Benchmark for GdZnPO (R-3m)

Curie-Weiss temperature: calculated: DFT-r2SCAN -28 K | lab: -12 K (give or take 1, from the magnetic susceptibility, on a single crystal)
Lattice constant c: calculated: DFT-PBEsol 30.18 Å | lab: 30.531 Å (single crystal, 300 K, single-crystal X-ray diffraction)
Lattice constant a: calculated: DFT-PBEsol 3.881 Å | lab: 3.918 Å (single crystal, 300 K, single-crystal X-ray diffraction)